According to SevenNet-0 (machine-learned potential), the ScTaCo2Bi2 (100) surface [Pmn21] (film thickness 8.6 Å) has an E_surf of 0.96 J/m^2. According to DFT-LDA, a (110) slab of VO2(R) (film thickness 12.8 Å) has a workfunction of 5.83 eV. As measured, VO2 (P21/c) has a work function of 4.81 eV. According to vdW-DF2, the bcc Ta (311) surface (film thickness 3.5 Å) has a DOS near EF (about ±0.2 eV) of 1.474 states/eV per atom. At the TASK level, a neutral Se vacancy (site 6 of 7) in TaW3SSe7 [Cm] (24-atom cell) (remark: doubtful: the cells may differ in a second way, such as a distortion that only some of them made, so their differences needn't come from the stated change) shows a DOS near EF (about ±0.4 eV) of 0.196 states/eV per atom. According to r2SCAN+rVV10, the Fr2Ni3S4 (110) surface [Fmmm] (film thickness 7.6 Å) has a largest single-site spin moment (m_max) of 0.675 Bohr magnetons. According to DFT-LDA, ordered Mg0.5Zn0.5CN2 [P2/m] (remark: doubtful) has an orientationally averaged effective hole mass (harmonic average) of 0.757 m_e. At the GGA-PBEsol level, Cl substituting for F in SrMnF6 [R-3m] (1 in 24) shows a calculated max. energy gap near EF of 1.942 eV and a calculated energy of the lowest unoccupied state relative to the highest occupied state of 1.942 eV. At the HSE level, Ta substituting for Hf in GeHfO3 [R3m] (1 in 9) shows a calculated max. energy gap near EF of 3.061 eV, a calculated energy of the lowest unoccupied state relative to the highest occupied state of 1.675 eV, a net magnetic moment of the simulation cell (spin only) of 1 Bohr magnetons and a largest single-site spin moment (m_max) of 0.424 Bohr magnetons. At the PET-MAD-S 1.6 (machine-learned potential) level, B substituting for Ga (site 1 of 3) in ordered Sc0.25In0.375Ga0.375N [P3m1] (1 of 12 replaced) shows a substitution energy of 1.04 eV. At the r²SCAN level, the WRuNi2 (100) surface [I4/mmm] (film thickness 7.3 Å) shows a DOS near EF (about ±0.2 eV) of 0.990 states/eV per atom. At the GGA-PBEsol level, a neutral Ge vacancy in MgRh4Zn2Ge [P4/mmm] (32-atom cell, μi = μi(pure element)) shows an energy of formation of 4.22 eV. At the r2SCAN-L level, Ir substituting for Ge in Ti5Ge3 [P63/mcm] (1 of 12 replaced) shows a DOS near EF (about ±0.4 eV) of 0.815 states/eV per atom. At the r²SCAN level, Br substituting for Te in Y5Te [P4/mmm] (1 of 4 replaced) shows a DOS near EF (about ±0.4 eV) of 1.282 states/eV per atom. According to r2SCAN+D3(BJ), Ta4Se5S3 [Cm] has an average distance between Se and its 3 nearest neighbours of 2.591 Å and an average distance between S and its 3 nearest neighbours of 2.464 Å. According to r²SCAN, the neutral C self-interstitial in TiHf5C5N [P2/m] (24-atom supercell) has a max. displacement of host atoms of 0.325 Å. At the HSE level, Cr2MoS2Se4 [P3m1] (remark: doubtful: a missing or small moment may come from starting with too little spin, or none) shows a calculated band gap Eg of 1.02 eV. According to PET-OMat-S (machine-learned potential), Au substituting for Mg in SrMg2In9 [P4/mmm] (1 of 8 replaced) has a substitution energy of 0.06 eV. At the GGA-PBEsol level, Ni6AgBi [P4/mmm] shows a mean atomic volume of 12.6 Å³/atom. According to optPBE-vdW, KNaLiLaI6 [R3] has a formation energy per atom of -1.72 eV per atom. According to GGA-PBEsol, a (100) surface slab of ZrTiAs (approximately 8 Å thick, with Sc on the outermost Ti sites) has a workfunction of 3.36 eV. At the rev-vdW-DF2 level, B substituting for C (next to 6 Hf) in Hf2Ta4C5 [C2/m] (1 of 15 replaced) shows a DOS near EF (about ±0.4 eV) of 0.356 states/eV per atom. According to GGA-PBEsol, Ba2Pt6GeAs [R-3m] has a second-order elastic constant C33 of 158.6 GPa, a second-order elastic constant C44 of 20.85 GPa, a polycrystalline Poisson's ratio ν (Hill average) of 0.384, a longitudinal wave speed cL in a polycrystal of 3.612 km s⁻¹, a shear sound speed (polycrystalline) of 1.569 km s⁻¹ and a Debye temperature from elastic constants of 190.3 K. According to GGA-PBEsol, the BaPb3 (0001) surface [R-3m] (film thickness 5.7 Å) has an E_surf of 0.40 J/m^2. According to HSE, La substituting for Ca in CaRhAl5 [P4/mmm] (1 of 4 replaced) (remark: doubtful) has a substitution energy of -0.97 eV. According to r²SCAN, Zr3CN2 [P-6m2] has a formation energy per atom of -1.58 eV per atom. At the r²SCAN level, a neutral P vacancy in Ti5P3 [P63/mcm] (supercell of 32 atoms, under phosphorus-rich conditions) shows an energy of formation of 4.18 eV. At the PBEsol+DMFT level, gamma′-Ni3Al shows a largest persistent d-electron local moment in the paramagnet of 0.149 Bohr magnetons, an instantaneous d-shell moment (maximum over sites) of 0.998 Bohr magnetons and a quasiparticle mass enhancement factor m*/mb of 1.632. According to DFT-LDA, the NaHgF3 (11-20) surface [R3c] (film thickness 5.9 Å) has a valence band maximum below the vacuum level of 7.33 eV. At the r²SCAN level, Pd substituting for Cd in wurtzite CdTe [P63mc] (1 in 18) shows a calculated max. energy gap near EF of 0.827 eV and a calculated energy of the lowest unoccupied state relative to the highest occupied state of 0.000 eV. Experiment gives CdTe (P63mc) a band gap of 1.47 eV (film, UV-Vis absorption). According to SG4, the In2SnO5 (001) surface [Cmcm] (film thickness 15.7 Å) (remark: doubtful: it includes the strain energy of another functional's geometry) has an E_surf of 1.09 J/m^2. At the PET-MAD-S 1.6 (machine-learned potential) level, Ti4ZnGeC2 [P-6m2] shows a wavenumber of the lowest-lying optical phonon at the Brillouin zone centre (negative if imaginary) of 89.91 1/cm. According to vdW-DF3-opt1, the SrAuBi2 (100) surface [P4/nmm] (film thickness 4.7 Å) has a calculated band gap Eg of 0.00 eV.